Simulation summary

When C30H12O4 (space group #2) (pressure: 4 GPa) is calculated with rVV10, the mean atomic volume is 8.2 Å³/atom. Experimentally, C30H12O4 (P-1) at ambient pressure has a volume of 9.64 Å³/atom (100 K, diffraction).

We ran DFT (PBEsol) on Rb2AuTlF6 (space group Fm-3m) and found that its mean atomic volume is 18.6 Å³/atom.

When Ca5PdAg4 (space group P4/mmm) is calculated with r2SCAN+SOC, the mean atomic volume is 24.3 Å³/atom.

We ran SevenNet-l3i5 (machine-learned potential) on Ga7As4Sb3 (space group #146) and found that its mean atomic volume is 26.1 Å³/atom.